DFT results

- eta-Ti<sub>4</sub>Zn<sub>2</sub>N(100) surface: r²SCAN+rVV10 E<sub>vac</sub> − E<sub>F</sub> 4.1 eV
- FeB-type hafnium monoboride (Pnma): r²SCAN atomic volume 13 Å3/atom
- Hf-Pd-Zn compound Hf<sub>2</sub>Pd<sub>3</sub>Zn (P4mm), (110) surface: r²SCAN (remark: on (110), next to Hf and Pd) dissociative chemisorption energy of H<sub>2</sub>S with fragments on neighbouring sites at the r²SCAN level -2.07 eV
- platinum thallium arsenide (Pt<sub>5</sub>TlAs) (P4/mmm): r²SCAN E<sub>form</sub> -0.2 eV atom⁻¹
- HoGeSi (Cmcm): r²SCAN atomic volume 20 Å3/atom
- GeO2 (C2/m): r²SCAN+U crystal density 5.93 g cm⁻³, energy above the lowest-energy combination of other phases 46 meV/atom; vs observed: GeO2 (rutile structure, P42/mnm): density = 6.279 g/cm³ (298 K)
- CoTeO4 (P21/c): r²SCAN modulus of elasticity in shear 89 GPa, E 226 GPa
- titanium platinum silicide (TiPtSi) (Pnma), neutral V<sub>Pt</sub> center, under platinum-rich conditions: r²SCAN defect formation energy 3.0 eV
- BaGeO3 (P21/c): r²SCAN modulus of elasticity in shear 30 GPa, E 79 GPa
- Co-Ga compound CoGa<sub>2</sub> (P4/mmm), (100) surface: RPBE H adsorption energy (RPBE) -0.04 eV, S adsorption energy (RPBE) -1.23 eV, RPBE adsorption energy difference E<sub>ads</sub>(H) − E<sub>ads</sub>(S) 1.19 eV
- terbium cobalt carbide (Tb<sub>4</sub>Co<sub>2</sub>C<sub>3</sub>) (P2/m), (001) surface: r²SCAN surface energy per unit area 1.0 J m-2
- zinc pyroarsenate (C2/c): r²SCAN+rVV10 E<sub>form</sub> -1.5 eV atom⁻¹
- MgCd<sub>2</sub>Se<sub>2</sub>S (Imm2): HSE06 calculated E<sub>g</sub>^dir 2.24 eV, calculated E<sub>g</sub>^SOC 2.17 eV
- lead polonide (Fm-3m): r²SCAN magnitude of the exchange splitting of the conduction band edge 0.00 eV, energy separation to the next conduction band at the CBM 0.81 eV, closest approach in energy of the top valence band to the next lower band around the VBM 0.63 eV, lowest hole effective mass in any crystal direction 0.16 m0, highest hole effective mass in any crystal direction 0.16 m0, splitting between the spin-up and spin-down valence band maxima 0.00 eV
- In<sub>2</sub>TeS<sub>2</sub> (I4<sub>1</sub>md), neutral V<sub>S</sub> center: r²SCAN+rVV10 change in net magnetic moment per vacancy 0.00 μ_B
- calcium copper germanide (Ca<sub>2</sub>Cu<sub>3</sub>Ge<sub>5</sub>) (Ibam), (101) surface: RPBE energy of adsorption of COOH (GGA-RPBE) -0.73 eV, energy of adsorption of HCOO (GGA-RPBE) -1.57 eV, difference in adsorption energies ΔΔE_ads(COOH − HCOO) at the RPBE level 0.842 eV
- chalcostibite copper antimony disulfide: HSE06 calculated E<sub>g</sub>^dir 1.60 eV, calculated E<sub>g</sub>^SOC 1.57 eV; vs observed: smallest direct gap = 1.6 eV (300 K, optical absorption), optical gap = 1.4 eV (taken as an indirect edge, at an unstated temperature, by diffuse reflectance, on a powder)
- Pr<sub>15</sub>TmI<sub>16</sub>O<sub>80</sub> (C2): r²SCAN E<sub>form</sub> -1.6 eV atom⁻¹
- ScPt2In7 (I4/mmm): r²SCAN bulk elastic modulus 87 GPa
- titanium vanadium nitride (TiV<sub>2</sub>N) (I4/mmm): r²SCAN E<sub>form</sub> -1.0 eV atom⁻¹
- terbium osmium silicide (TbOs<sub>2</sub>Si<sub>2</sub>) (I4/mmm): r²SCAN crystal density 11.84 g cm⁻³, energy above the lowest-energy combination of other phases -119 meV/atom, total DOS at the Fermi energy 0.50 per eV per atom
- mercury beryllium telluride (Hg<sub>2</sub>BeTe<sub>3</sub>) (Cmc2<sub>1</sub>): SCAN magnetization M 0.0 μB per atom
- mercury cadmium telluride (HgCd<sub>4</sub>Te<sub>5</sub>) (R3m): r²SCAN+rVV10 (remark: without LO-TO splitting) highest phonon wavenumber at q = 0 (without LO–TO splitting) 160 cm⁻¹
- sodium manganese nitride (NaMn<sub>4</sub>N<sub>4</sub>) (I4/m): r²SCAN bulk elastic modulus 107 GPa
- Sr-Ag-Cd compound Sr<sub>4</sub>Ag<sub>3</sub>Cd (Pmm2): r²SCAN atomic volume 33 Å3/atom
- La-Pd-Zn compound La<sub>2</sub>Pd<sub>4</sub>Zn<sub>5</sub> (Fmmm), face: (1 3 3): r²SCAN γ_(133) for the most stable termination 1.10 J m-2
- Ti<sub>6</sub>C<sub>2</sub>N(13-1) surface (C2/m): r²SCAN surface energy per unit area 2.0 J m-2
- La-Mg-Ni compound La<sub>3</sub>Mg<sub>3</sub>Ni<sub>2</sub> (C2/m): r²SCAN magnetization M 0.0 μB per atom
- calcium nickel germanide (CaNi<sub>2</sub>Ge<sub>2</sub>) (I4/mmm), (103) surface, treated as non-magnetic: r²SCAN E<sub>vac</sub> − E<sub>F</sub> 4.0 eV
- cesium hydrosulfide (P2<sub>1</sub>/m): r²SCAN+rVV10 STH level depth 2.51 eV, E<sub>ST</sub>(h⁺) 0.87 eV
- zirconium ruthenium antimonide (Zr<sub>5</sub>RuSb<sub>3</sub>) (P6<sub>3</sub>/mcm), (21-30) surface: r²SCAN surface energy per unit area 1.1 J m-2
- La-Co-Al compound LaCoAl<sub>4</sub> (Pmma): r²SCAN crystal density 4.68 g cm⁻³, energy above the lowest-energy combination of other phases -3 meV/atom, cohesive energy E<sub>c</sub> 4.34 eV atom⁻¹, total DOS at the Fermi energy 0.20 per eV per atom; vs observed: density = 4.61 g/cm³ (orthorhombic)